Computed values

Task: estimate the MACE-MPA-0 (machine-learned potential) result for TaIrRuAl (R3m, rhombohedral).
Answer: ν_VRH 0.407

Task: estimate the DFT-PBEsol result for ordered Si0.5Ge0.125Sn0.375 (P-43m, cubic).
Answer: ν_VRH 0.241, theoretical Vickers hardness (H_v, empirical model) 6.147 GPa, longitudinal wave velocity of the polycrystalline aggregate 5.205 km/s, transverse sound velocity v_t of the polycrystalline aggregate 3.038 km/s and Debye temperature derived from elastic moduli 341.0 K

Q: What does SOGGA give for TiTaWAl (F-43m, cubic)?
A: The ν_VRH is 0.349, the longitudinal wave velocity of the polycrystalline aggregate is 4.963 km/s, the transverse sound velocity v_t of the polycrystalline aggregate is 2.388 km/s and the Debye temperature derived from elastic moduli is 317.2 K.

Task: estimate the DFT-PBEsol result for TaRuIrCu (Pmmm, orthorhombic).
Answer: ν_VRH 0.311, longitudinal wave velocity of the polycrystalline aggregate 5.262 km/s, transverse sound velocity v_t of the polycrystalline aggregate 2.756 km/s and Debye temperature derived from elastic moduli 381.1 K

Task: estimate the DFT-r2SCAN result for WV2 (Fd-3m, cubic).
Answer: ν_VRH 0.323, longitudinal wave velocity of the polycrystalline aggregate 5.848 km/s, transverse sound velocity v_t of the polycrystalline aggregate 2.991 km/s and Debye temperature derived from elastic moduli 413.0 K

Q: What does DFT-r2SCAN give for Y6In2O (Fm-3m)?
A: The ν_VRH is 0.274, the longitudinal wave velocity of the polycrystalline aggregate is 4.407 km/s, the transverse sound velocity v_t of the polycrystalline aggregate is 2.458 km/s and the Debye temperature derived from elastic moduli is 277.6 K.

Q: What does DFT-PBEsol give for B3 magnesium selenide (at 1.5 GPa)?
A: The ν_VRH is 0.380, the longitudinal wave velocity of the polycrystalline aggregate is 4.652 km/s, the transverse sound velocity v_t of the polycrystalline aggregate is 2.048 km/s and the Debye temperature derived from elastic moduli is 234.2 K.

Task: estimate the DFT-HSE06 result for Zr3InB (Pm-3m, cubic).
Answer: ν_VRH 0.200, longitudinal wave velocity of the polycrystalline aggregate 6.105 km/s, transverse sound velocity v_t of the polycrystalline aggregate 3.738 km/s and Debye temperature derived from elastic moduli 452.3 K

Task: estimate the DFT (LDA) result for MgTiF6 (magnesium hexafluorotitanate) (Fm-3m, cubic).
Answer: ν_VRH 0.291, longitudinal wave velocity of the polycrystalline aggregate 7.436 km/s, transverse sound velocity v_t of the polycrystalline aggregate 4.040 km/s and Debye temperature derived from elastic moduli 561.3 K

Q: What does DFT-HSE06 give for ordered Lu3Al0.5Ga0.5N (Fm-3m, cubic)?
A: The ν_VRH is 0.189, the longitudinal wave velocity of the polycrystalline aggregate is 4.615 km/s, the transverse sound velocity v_t of the polycrystalline aggregate is 2.858 km/s and the Debye temperature derived from elastic moduli is 347.1 K.

Q: What does DFT-HSE06 give for ordered Hf0.5Ti0.5Al2 (F-43m, cubic)?
A: The ν_VRH is 0.176, the longitudinal wave velocity of the polycrystalline aggregate is 6.794 km/s, the transverse sound velocity v_t of the polycrystalline aggregate is 4.259 km/s and the Debye temperature derived from elastic moduli is 548.2 K.

Q: What does SevenNet-l3i5 (machine-learned potential) give for ordered Zr0.5Ti2.5O (Imm2, orthorhombic)?
A: The ν_VRH is 0.319, the longitudinal wave velocity of the polycrystalline aggregate is 5.801 km/s, the transverse sound velocity v_t of the polycrystalline aggregate is 2.992 km/s and the Debye temperature derived from elastic moduli is 408.0 K.

Task: estimate the DFT-PBEsol result for Fr2NaInF6 (Fm-3m).
Answer: ν_VRH 0.288, longitudinal wave velocity of the polycrystalline aggregate 3.112 km/s, transverse sound velocity v_t of the polycrystalline aggregate 1.699 km/s and Debye temperature derived from elastic moduli 214.8 K

Task: estimate the DFT-HSE06 result for V3CuN (Pm-3m).
Answer: ν_VRH 0.403, longitudinal wave velocity of the polycrystalline aggregate 6.810 km/s, transverse sound velocity v_t of the polycrystalline aggregate 2.742 km/s and Debye temperature derived from elastic moduli 410.2 K

Task: estimate the DFT-PBEsol result for rock-salt ZnO (Fm-3m).
Answer: ν_VRH 0.337, longitudinal wave velocity of the polycrystalline aggregate 6.387 km/s, transverse sound velocity v_t of the polycrystalline aggregate 3.168 km/s and Debye temperature derived from elastic moduli 495.3 K
When ZnO (P63mc) is measured, the Poisson's ratio is 0.358 (single crystal), the longitudinal speed of sound is 6350 m/s, or 6.35 km/s and the transverse speed of sound is 2.84 km/s (Voigt-Reuss-Hill average of measured elastic constants). When ZnO (wurtzite, P63mc) is measured, the Debye temperature is 416 K (extrapolated to 0 K).

Q: What does DFT-PBEsol give for SrZn3O4 (Pm-3m, cubic)?
A: The ν_VRH is 0.288, the longitudinal wave velocity of the polycrystalline aggregate is 6.182 km/s, the transverse sound velocity v_t of the polycrystalline aggregate is 3.375 km/s and the Debye temperature derived from elastic moduli is 493.0 K.

Q: What does DFT-r2SCAN give for MgLu3O (Pm-3m, cubic)?
A: The ν_VRH is 0.219, the longitudinal wave velocity of the polycrystalline aggregate is 4.122 km/s, the transverse sound velocity v_t of the polycrystalline aggregate is 2.473 km/s and the Debye temperature derived from elastic moduli is 297.2 K.

Q: What does DFT-HSE06 give for Sr8RuPt3 (Pm-3m, cubic)?
A: The ν_VRH is 0.327, the longitudinal wave velocity of the polycrystalline aggregate is 2.964 km/s, the transverse sound velocity v_t of the polycrystalline aggregate is 1.504 km/s and the Debye temperature derived from elastic moduli is 155.6 K.

Task: estimate the PET-OMAD-S (machine-learned potential) result for Y3AlN (Pm-3m, cubic).
Answer: ν_VRH 0.192, longitudinal wave velocity of the polycrystalline aggregate 6.100 km/s, transverse sound velocity v_t of the polycrystalline aggregate 3.767 km/s and Debye temperature derived from elastic moduli 447.3 K

Q: What does DFT (LDA) give for Sc4P3Se (Pm-3m, cubic)?
A: The ν_VRH is 0.231, the longitudinal wave velocity of the polycrystalline aggregate is 7.110 km/s, the transverse sound velocity v_t of the polycrystalline aggregate is 4.208 km/s and the Debye temperature derived from elastic moduli is 530.6 K.

Q: What does DFT-PBEsol give for ordered Ta0.5Nb0.5W (Pm, monoclinic)?
A: The ν_VRH is 0.347, the longitudinal wave velocity of the polycrystalline aggregate is 4.799 km/s, the transverse sound velocity v_t of the polycrystalline aggregate is 2.321 km/s and the Debye temperature derived from elastic moduli is 305.3 K.

Q: What does DFT-r2SCAN give for β-Ti3Au (Pm-3n)?
A: The ν_VRH is 0.280, the longitudinal wave velocity of the polycrystalline aggregate is 5.423 km/s, the transverse sound velocity v_t of the polycrystalline aggregate is 2.999 km/s and the Debye temperature derived from elastic moduli is 391.0 K.

Task: estimate the DFT-PBEsol result for Co4AlGa2Ge (Pmmm).
Answer: ν_VRH 0.321, longitudinal wave velocity of the polycrystalline aggregate 5.924 km/s, transverse sound velocity v_t of the polycrystalline aggregate 3.043 km/s and Debye temperature derived from elastic moduli 449.5 K

Q: What does DFT-r2SCAN give for Gd3C (Immm, orthorhombic)?
A: The ν_VRH is 0.361, the longitudinal wave velocity of the polycrystalline aggregate is 3.124 km/s, the transverse sound velocity v_t of the polycrystalline aggregate is 1.455 km/s and the Debye temperature derived from elastic moduli is 163.6 K.